1. C2H2N6O4 (P21/c), at 3 GPa: r2SCAN+D3(BJ) cell volume per atom 10 Å^3/atom; vs expt.: C2H2N6O4 (P21/c) at ambient pressure: volume 11.47 Å³/atom (293 K, diffraction)
2. YAl₂GaN₄ (Cmmm): revTPSS computed lowest direct bandgap 2.178 eV
3. ScTaP₂ (P4/mmm), at the lattice parameters of ScZrP₂: r2SCAN meta-GGA average nearest-neighbor distance 2.642 Å, Ta-site bond length averaged over the 6 nearest neighbours 2.650 Å
4. PbH₃Br (Cmc2₁), at p = 2.5 GPa: r2SCAN meta-GGA computed lowest direct bandgap 3.497 eV
5. Sn₃PtNi₁₂ (P4/mmm): r2SCAN meta-GGA (remark: doubtful: it includes the strain energy of another functional's geometry) ΔE_f -0.1 eV per atom
6. AgBa₂Fe₂N₃ (Cc): DFT-LDA magnetic moment 0.0 Bohr magnetons per atom
7. CaPbTe2 (P4/mmm): MACE-MPA-0 (machine-learned potential) elastic modulus C44 15.89 GPa, Poisson's ratio ν_H in the Hill approximation 0.256, longitudinal wave speed c_L in a polycrystal 3.284 km s⁻¹, isotropic aggregate V_S 1.880 km s⁻¹, Debye temperature from elastic wave velocities 191.2 K
8. Zr4AlCdC2 (P-6m2): DFT (PBEsol) near-Fermi-level density of states (DOS, window half-width ≈ 0.2 eV) 0.593 states/eV per atom
9. VTe2 (Pnnm): DFT (PBEsol) (remark: not the ground state) ΔE_f -0.3 eV per atom
10. ordered MnHgSe₀.₅Te₁.₅ (Cm): r2SCAN meta-GGA Mn-site bond length averaged over the 4 nearest neighbours 2.719 Å
11. NiMo₂Si₂ (C2/m), uniaxial strain ∥ [001]: +2%: DFT (PBEsol) near-Fermi-level density of states (DOS, window half-width ≈ 0.2 eV) 0.505 states/eV per atom, E_strained − E_unstrained 1.917 meV/atom, stress along the uniaxial loading direction (positive for tension) 2.950 GPa
12. MnAl2Ge (Cmcm): DFT (PBEsol) near-Fermi-level density of states (DOS, window half-width ≈ 0.2 eV) 0.465 states/eV per atom, near-E_F spin polarization -42.48 %, max. atomic spin moment m_s 0.426 μ_B
13. Zr₆WPd (I4/mmm), at the lattice parameters of Nb₆WPd: mBEEF computed band gap 0.0 eV
14. PdAu₂ (C2/m), uniaxial strain ∥ [010]: -1.2%: r2SCAN meta-GGA (remark: doubtful) E_strained − E_unstrained 0.454 meV/atom
15. ordered Hf₀.₂₅Zr₀.₇₅Se₃ (Cm), uniaxial strain ∥ [010]: +1.5%: r2SCAN+D3(BJ) electron effective mass 0.41 mₑ
16. IrCo₅Ni₄ (P3m1): MACE-MPA-0 (machine-learned potential) polycrystalline shear modulus in the Voigt-Reuss-Hill approximation 93.84 GPa, Young's modulus E in the Hill approximation 245.6 GPa, elastic modulus C11 375.4 GPa, elastic modulus C12 173.4 GPa, elastic modulus C13 118.0 GPa, elastic modulus C33 362.9 GPa
17. ReFeAl (I4mm): SevenNet-l3i5 (machine-learned potential) (remark: doubtful: it relaxed to a cell whose proportions differ from the given one's by over 8%; without LO-TO splitting) highest phonon wavenumber at q = 0 (without LO–TO splitting) 403 cm^-1
18. BN (boron nitride) (Fmm2), shear strain of +4.5% between the [100] and [010] directions: r2SCAN+rVV10 average nearest-neighbor distance 1.444 Å, smallest first-neighbour distance of boron 1.444 Å, maximum distance from B to its first-shell neighbors 1.445 Å
19. BaNb₂O₆ (barium metaniobate) (Pmma), +1.6% isotropic strain within the (010) plane: PET-MAD-S 1.6+D3(BJ) (machine-learned potential) cell volume per atom 14 Å^3/atom; vs expt.: unstrained BaNb2O6 (P21/c): volume 13.86 Å³/atom (diffraction)
20. ordered Pb₂MgSe₂.₅Te₀.₅ (P3̄m1), +2.4% isotropic strain within the (112̄0) plane: DFT (PBEsol) E_strained − E_unstrained 8.737 meV/atom, mean in-plane stress (negative in compression) 2.112 GPa
21. layered lithium chromium oxide (R3̄m), uniaxial strain ∥ [0001]: -0.8%: DFT (PBEsol) (remark: not the ground state) cell volume per atom 9 Å^3/atom; vs expt.: unstrained LiCrO2 (R-3m): volume 8.76 Å³/atom (diffraction)
22. 3R-tantalum(IV) sulfide, uniaxial strain ∥ [11̄00]: -1%: rev-vdW-DF2 cell volume per atom 19 Å^3/atom; vs expt.: unstrained TaS2 (Fmm2): volume 35.06 Å³/atom (diffraction)
23. MgGeZnSe3 (P3m1): r2SCAN meta-GGA ΔE_f -0.7 eV per atom
24. ordered Si₁.₅Ge₀.₅C (Cmc2₁), uniaxial strain ∥ [100]: +1%: DFT-LDA cell volume per atom 13 Å^3/atom